Calculated properties

Mn-Zn compound MnZn3 in P4/mmm by PET-OMat-S (machine-learned potential) (remark: doubtful) => V/N 13 Å3/atom; vs measured: MnZn3 (Pm-3m): volume = 14.38 Å³/atom (diffraction)